Crystal  Space group  Theory  Result  lab value
Se$_{2}$O$_{2}$F$_{2}$  #5  r2SCAN+rVV10 shifted to the HSE06 gap  refractive index at long wavelengths 2.17; electronic permittivity 4.71; refractive index at 589 nm 2.45; birefringence at long wavelengths 0.486; birefringence at 589 nm 1.005; onset of direct absorption at 1 per μm 2.30 eV  -
CsCuZnF$_{6}$  #149  r2SCAN shifted to the HSE06 gap  refractive index at long wavelengths 1.53; electronic permittivity 2.33; refractive index at 589 nm 1.56; birefringence at long wavelengths 0.033; birefringence at 589 nm 0.041; Abbe number 23  -
AgCoRuF$_{6}$  #163  r2SCAN+U shifted to the HSE06 gap  refractive index at long wavelengths 1.64; electronic permittivity 2.68; refractive index at 589 nm 1.66; birefringence at long wavelengths 0.049; birefringence at 589 nm 0.051; onset of direct absorption at 1 per μm 3.77 eV  -
LiFe$_{2}$OF$_{5}$  #7  r2SCAN+U shifted to the HSE06 gap  refractive index at long wavelengths 1.70; electronic permittivity 2.87; refractive index at 589 nm 1.74; birefringence at long wavelengths 0.125; birefringence at 589 nm 0.150; Abbe number 22  -
C$_{9}$H$_{19}$O$_{5}$P  #2  r2SCAN+rVV10 shifted to the HSE06 gap  refractive index at long wavelengths 1.63; electronic permittivity 2.65; refractive index at 589 nm 1.64; birefringence at long wavelengths 0.023; birefringence at 589 nm 0.023; Abbe number 70  -
Na$_{3}$LiPa$_{2}$Se$_{6}$  #12  r2SCAN+rVV10 shifted to the HSE06 gap  refractive index at long wavelengths 2.27; electronic permittivity 5.14; refractive index at 589 nm 2.41; birefringence at long wavelengths 0.121; birefringence at 589 nm 0.161; onset of direct absorption at 1 per μm 2.25 eV  -
KZnInBr$_{4}$  #11  r2SCAN+rVV10 shifted to the HSE06 gap  refractive index at long wavelengths 1.95; electronic permittivity 3.81; refractive index at 589 nm 2.02; birefringence at long wavelengths 0.072; birefringence at 589 nm 0.086; Abbe number 18  -
AcSnRuO$_{6}$  #163  r2SCAN shifted to the HSE06 gap  refractive index at long wavelengths 2.16; electronic permittivity 4.68; refractive index at 589 nm 2.28; birefringence at long wavelengths 0.094; birefringence at 589 nm 0.129; Abbe number 10  -
AgPtF6  C2/m  r2SCAN shifted to the HSE06 gap  refractive index at long wavelengths 2.39; electronic permittivity 5.72; birefringence at long wavelengths 0.847; birefringence at 589 nm 0.950; onset of direct absorption at 1 per μm 1.54 eV; calculated onset above band gap 0.01 eV  -
potassium lutetium diphosphate (KLuP$_{2}$O$_{7}$)  #14  r2SCAN shifted to the HSE06 gap  refractive index at long wavelengths 1.57; electronic permittivity 2.47; refractive index at 589 nm 1.58; birefringence at long wavelengths 0.015; birefringence at 589 nm 0.017; Abbe number 75  -
Zn2GeO4  P4122  r2SCAN shifted to the HSE06 gap  refractive index at long wavelengths 1.89; electronic permittivity 3.59; refractive index at 589 nm 1.92; birefringence at long wavelengths 0.002; birefringence at 589 nm 0.002; Abbe number 42  Zn2GeO4 (R-3): refractive index = 1.802 (at 589 nm, greatest principal value)
Na$_{2}$RhF$_{6}$  #136  r2SCAN shifted to the HSE06 gap  refractive index at long wavelengths 1.56; electronic permittivity 2.44; refractive index at 589 nm 1.60; birefringence at long wavelengths 0.015; birefringence at 589 nm 0.017; onset of direct absorption at 1 per μm 2.42 eV  -
KAu$_{3}$TiSe$_{4}$  #215  r2SCAN+rVV10 shifted to the HSE06 gap  refractive index at long wavelengths 2.75; electronic permittivity 7.55; refractive index at 589 nm 3.16; onset of direct absorption at 1 per μm 1.68 eV; calculated onset above band gap 0.78 eV; onset of direct absorption at 10 per μm 2.44 eV  -
Sr(OH)Cl·4H$_{2}$O  #2  r2SCAN+rVV10 shifted to the HSE06 gap  refractive index at long wavelengths 1.55; electronic permittivity 2.42; refractive index at 589 nm 1.57; birefringence at long wavelengths 0.018; birefringence at 589 nm 0.019; Abbe number 63  -
NaPuWO4(SO4)  I-4  r2SCAN shifted to the HSE06 gap  refractive index at long wavelengths 1.83; electronic permittivity 3.34; refractive index at 589 nm 1.85; birefringence at long wavelengths 0.025; birefringence at 589 nm 0.030; Abbe number 42  -
Sb$_{2}$SeS$_{2}$  #12  r2SCAN+rVV10 shifted to the HSE06 gap  refractive index at long wavelengths 3.42; electronic permittivity 11.7; refractive index at 589 nm 4.18; birefringence at long wavelengths 0.690; birefringence at 589 nm 1.300; onset of direct absorption at 1 per μm 1.50 eV  -
galena (lead(II) sulfide)  #225  r2SCAN+rVV10 shifted to the HSE06 gap  refractive index at long wavelengths 3.71; electronic permittivity 13.7; refractive index at 589 nm 4.49; onset of direct absorption at 1 per μm 0.94 eV; calculated onset above band gap 0.14 eV; onset of direct absorption at 10 per μm 1.99 eV  refractive index = 3.9 (at 589 nm), electronic permittivity = 17.2
Pb$_{2}$HgS$_{2}$I$_{2}$  #12  r2SCAN shifted to the HSE06 gap + spin-orbit coupling  refractive index at long wavelengths 2.72; electronic permittivity 7.41; refractive index at 589 nm 3.06; birefringence at long wavelengths 0.086; birefringence at 589 nm 0.168; onset of direct absorption at 1 per μm 2.57 eV  -
YVNi2Sn2  Pmn21  r2SCAN shifted to the HSE06 gap  refractive index at long wavelengths 4.97; electronic permittivity 24.7; refractive index at 589 nm 3.87; birefringence at long wavelengths 0.041; birefringence at 589 nm 0.143; onset of direct absorption at 1 per μm 0.91 eV  -
InI$_{2}$F  #71  r2SCAN+rVV10 shifted to the HSE06 gap  refractive index at long wavelengths 2.12; electronic permittivity 4.48; refractive index at 589 nm 2.23; birefringence at long wavelengths 0.408; birefringence at 589 nm 0.481; onset of direct absorption at 1 per μm 2.93 eV  -
AgZrTeO$_{6}$  #15  r2SCAN shifted to the HSE06 gap  refractive index at long wavelengths 2.26; electronic permittivity 5.13; refractive index at 589 nm 3.06; birefringence at long wavelengths 0.353; birefringence at 589 nm 1.754; onset of direct absorption at 1 per μm 2.17 eV  -
NaHgAs  #70  r2SCAN+rVV10 shifted to the HSE06 gap  refractive index at long wavelengths 2.85; electronic permittivity 8.14; refractive index at 589 nm 3.52; birefringence at long wavelengths 0.226; birefringence at 589 nm 0.329; onset of direct absorption at 1 per μm 1.93 eV  -
C$_{7}$H$_{4}$CuNS$_{2}$  #82  r2SCAN+rVV10 shifted to the HSE06 gap  refractive index at long wavelengths 2.02; electronic permittivity 4.09; refractive index at 589 nm 2.13; birefringence at long wavelengths 0.198; birefringence at 589 nm 0.243; Abbe number 12  -
Pb(NH$_{3}$)$_{2}$Br$_{2}$  #12  r2SCAN+rVV10 shifted to the HSE06 gap  refractive index at long wavelengths 1.84; electronic permittivity 3.39; refractive index at 589 nm 1.90; birefringence at long wavelengths 0.179; birefringence at 589 nm 0.212; Abbe number 20  -